Computed values

SevenNet-l3i5 (machine-learned potential) run on Cd₂BeSSe₂ in I4̄m2 finished: C44 = 23.88 GPa, Hill-averaged Poisson ratio = 0.344, longitudinal wave speed cL in a polycrystal = 4.082 km s⁻¹, aggregate shear-wave velocity VS = 1.991 km s⁻¹, θD from elastic constants = 230.2 K
r2SCAN+rVV10 run on FeI₂ (iron(II) iodide) in P3̄m1, uniaxial [112̄0] strain of +1% finished: density of states within about 0.4 eV of the Fermi energy = 0.759 states/eV per atom, largest local spin magnetic moment μ_spin = 3.508 μ_B, ΔE vs. the undeformed cell = 0.519 meV per atom, stress along the uniaxial loading direction (positive for tension) = 0.545 GPa [experiment: unstrained FeI2 (P-3m1): ordered moment = 3.7 μB (for Fe)]
PET-OMat-S (machine-learned potential) run on Li₈SnO₆ (octalithium stannate) in P6₃cm finished: bulk modulus B0 = 70 GPa
r2SCAN+D3(BJ) run on CdI2-type magnesium iodide in P3̄m1, (0001) in-plane biaxial strain of +0.8% finished: unit cell dimension a = 4.187 angstrom, unit-cell parameter c = 6.871 angstrom, density ρ = 4.427 g cm⁻³, avg. NN distance rNN = 2.930 angstrom, minimum first-shell coordination distance d_min of Mg = 2.930 angstrom, maximum distance from Mg to its first-shell neighbors = 2.930 angstrom [experiment: unstrained MgI2 (CdI2 type, P-3m1): a = 4.14 Å; unstrained MgI2 (P-3m1): density = 4.43 g/cm³ (observed density)]
MACE-MPA-0 (machine-learned potential) run on Sc₂PbSnO₆ in R3̄ finished: C44 = 44.49 GPa, Hill-averaged Poisson ratio = 0.312, longitudinal wave speed cL in a polycrystal = 5.891 km s⁻¹, aggregate shear-wave velocity VS = 3.078 km s⁻¹, θD from elastic constants = 418.9 K
MACE-MPA-0 (machine-learned potential) run on SnZnO₂ in P3m1 (remark: doubtful: it relaxed to a cell whose proportions differ from the given one's by over 8%; without LO-TO splitting) finished: highest phonon wavenumber at q = 0 (without LO–TO splitting) = 456 cm⁻¹
r²SCAN run on Cu2MnSn in Cmcm, -0.75% biaxial strain in the (100) plane finished: net magnetic moment μ = 1.0 μB/atom [experiment: unstrained Cu2MnSn (L2_1, Fm-3m): saturation moment per atom = 1.03 μB]
vdW-DF-cx run on TaMo₂S₅Se, atomically thin sheet (remark: doubtful) finished: E_vac − EF = 6.0 eV
GGA-PBEsol run on FeCoPdNi in Pmmm, uniaxial [100] strain of -3% finished: net magnetic moment μ = 1.4 μB/atom [experiment: unstrained Fe0.25Co0.25Ni0.25Pd0.25 (alloy, Fm-3m): saturation moment per atom = 1.478 μB (magnetization isotherm at 50 K)]
HSE run on Sn₂SSe₃ in Pm, uniaxial [001] strain of +1.6% (remark: doubtful: the k-points may have missed a band edge, or a crossing of bands) finished: computed energy gap = 1.2 eV
GGA-PBE run on TiCoGe in P6̄2m, (112̄0) in-plane biaxial strain of -1.2% finished: density of states within about 0.2 eV of the Fermi energy = 0.806 states/eV per atom, spin polarization near EF = 13.77 %, largest local spin magnetic moment μ_spin = 0.358 μ_B, ΔE vs. the undeformed cell = 3.508 meV per atom
GGA-PBE run on Hg₆S₃Se₂Te in P3m1 (remark: doubtful) finished: ΔHf = -0.1 eV atom⁻¹